Calculated properties

At the PBE+D3(BJ) level, ordered Ge0.5Si0.5O2 (#65) (-2% strain applied along the [001] axis) shows a strain energy per atom of 5.693 meV atom⁻¹ and an axial stress under uniaxial loading (tensile positive) of -10.41 GPa. At the PBE level, rutile GeO2 (P42/mnm) (+0.8% uniaxial strain along [100]) shows a hole effective mass m_h* harmonically averaged over directions of 1.383 m₀, a strain energy per atom of 0.307 meV atom⁻¹ and an axial stress under uniaxial loading (tensile positive) of 1.389 GPa. According to PBE, Ba2RuNbO6 (#123) ((001) biaxial strain, ε = +2%) has a magnetization M of 0.14 Bohr magnetons per atom. At the HSE06@PBE level, SrHBr (P4/nmm) shows a theoretical electronic band gap of 4.83 eV. At the PET-OMat-S (machine-learned potential) level, W3CrO12 (#75) shows a cell volume per atom of 13.8 Å3/atom. At the r²SCAN level, sulfur (#152) shows a theoretical electronic band gap of 2.49 eV. In experiments on S (Fddd), the band gap is 2.65 eV (direct). According to GLLB-SC, Sn2HfGeSi2N8 (#8) has a theoretical min. direct gap of 2.363 eV. At the PBEsol level, Fe2MnNi (#166) (remark: doubtful) shows an electronic DOS in a window of about ±0.2 eV centered on the Fermi energy of 1.301 states/eV per atom, an average band velocity magnitude at E_F of 2.904 10⁵ m/s, a spin polarization P close to the Fermi level of -9.50 % and a largest atomic spin magnetic moment of 1.331 μB. At the PBE level, ordered Ga0.5Al0.5Sb (#115) shows a theoretical electronic band gap of 0.47 eV. According to PBEsol, ordered AlP0.2As0.8 (#160) has a lowest Γ-point phonon frequency excluding acoustic modes (imaginary reported as negative) of 51.77 cm⁻¹, a mean electronic dielectric constant ε_∞ of 9.290 and a directionally averaged long-wavelength refractive index of 3.048. At the AM05 level, TaSi2C3 (P3m1) (remark: doubtful) shows an electronic DOS in a window of about ±0.4 eV centered on the Fermi energy of 0.204 states/eV per atom. According to PBEsol, CoRh4Al5 (#83) (external pressure of 5 GPa) has a ΔV/V of -2.247 %. At the PBE level, wurtzite ZnO (P63mc) (+1% uniaxial strain along [11-20]) shows a lattice parameter along the a axis of 3.285 angstrom, a length of lattice vector c of 5.291 angstrom, a ρ of 5.428 g/cm³, an average nearest-neighbor distance ⟨d_NN⟩ of 2.005 angstrom, a shortest Zn–X distance (X in the first shell) of 2.005 angstrom and a longest Zn–neighbour distance in the first coordination sphere of 2.013 angstrom. When unstrained ZnO (wurtzite, P63mc) is measured, a = 3.249, c = 5.207 Å (300 K). When unstrained ZnO (zincite, P63mc) is measured, the density is 5.675 g/cm³ (at STP). At the AM05 level, ordered Pd2Ge0.5Si0.5 (#59) (remark: doubtful: it includes the strain energy of another functional's geometry) shows a formation enthalpy of -0.50 eV per atom. At the PBE+U level, Li2MnSnO4 (#74) shows a lattice parameter along the a axis of 6.179 angstrom, a b-axis length of 6.245 angstrom and a length of lattice vector c of 8.968 angstrom. According to r²SCAN, tetragonal K2SnCl6 (P4/mnc) (+3% uniaxial strain along [001]) has a lattice parameter along the a axis of 6.904 angstrom, a length of lattice vector c of 10.63 angstrom, a ρ of 2.684 g/cm³, an average nearest-neighbor distance ⟨d_NN⟩ of 2.637 angstrom, a shortest Sn–X distance (X in the first shell) of 2.438 angstrom and a longest Sn–neighbour distance in the first coordination sphere of 2.471 angstrom. In experiments on unstrained K2SnCl6 (Fm-3m), the density is 2.7 g/cm³ (specific gravity). In experiments on unstrained K2SnCl6 (P4/mnc), a = 7.058, c = 9.978 Å (diffraction).